Simulation summary

formula	symmetry	system	measured	theory	magnetic moment [μ_B/atom]
C14H14NiO16	P-1, no. 2	-	-	vdW-DF	0.04
NbCr2TiO8	C222, no. 21	under 3 GPa	-	v2-sregTM	0.42
NiPb2AsO6	I4/mmm, no. 139	-	-	r²SCAN	0.00
rhodochrosite (manganese carbonate)	R-3c, no. 167	uniaxial [0001] strain of -1%	-	GGA-PBEsol	0.00
MnCo2Al	Fm-3m	+0.75% biaxial strain in the (001) plane	unstrained MnCo2Al (Fm-3m): saturation moment per atom 1.01 μB (bulk)	PBEsol+SOC	1.00
Co4FeZr	F-43m, no. 216	-	-	r²SCAN	1.43
SnCrTh2N2As2	P-4m2, no. 115	-	-	r²SCAN	0.47
Pt7Mn	I4/mmm, no. 139	uniaxial [110] strain of +1.5%	-	r²SCAN	0.66
IrSr3O6	Fm-3m, no. 225	cell parameters taken from Ba3IrO6	-	r²SCAN	0.30
CrGeAl2	I4/mmm, no. 139	under 15 GPa	-	r²SCAN	0.00
Ru2CeAs2	I4/mmm, no. 139	+2% (001) biaxial strain, out-of-plane dimension fixed	unstrained Ru2CeAs2 (I4/mmm): saturation moment per atom 0.234 μB (powder, in a saturating field, along c, 2 K, high-field magnetisation along the easy axis)	GGA-PBEsol	0.11
Pd6Pt2Fe	C2/m, no. 12	sheared by +3% between the [001] and [010] axes	-	vdW-DF2	0.54
Ag5Cr	Cmmm, no. 65	-	-	LDA	0.72
Fe5B2Pb	I4/mcm	-	-	GGA-PBEsol	1.06
MnSr2F6	Cmce, no. 64	cell parameters taken from Sr2CuF6	-	HSE06	0.56
Sr2Co2In	Immm	spins ferromagnetic	-	r²SCAN+rVV10	0.66
TiCr2AlC2 (chromium titanium aluminum carbide)	P6_3/mmc, no. 194	sheared by +3.38% between the [11-20] and [0001] axes	-	r²SCAN	0.47
paramontroseite VO2	Pnma	-	-	PBEsol+SOC	0.33
Co5Mo	Cmmm, no. 65	under biaxial strain of -1.5% in the (100) plane	-	BEEF-vdW	0.84
V4RbO9	Ama2, no. 40	-	-	PBE+U	0.21
C14H24N2NiO15P4	C2/c, no. 15	-	-	LDA	0.03
Pb2NiWO6	C2/m	-	-	WC	0.20
CuCoMg2O6	R3, no. 146	cell parameters taken from Mg2IrCuO6	-	GGA-PBEsol	0.17
CrTe2 (chromium ditelluride)	C2/m, no. 12	magnetic ordering: 120° spiral	CrTe2 (P-3m1): saturation moment per atom 0.5667 μB	HSE06	0.00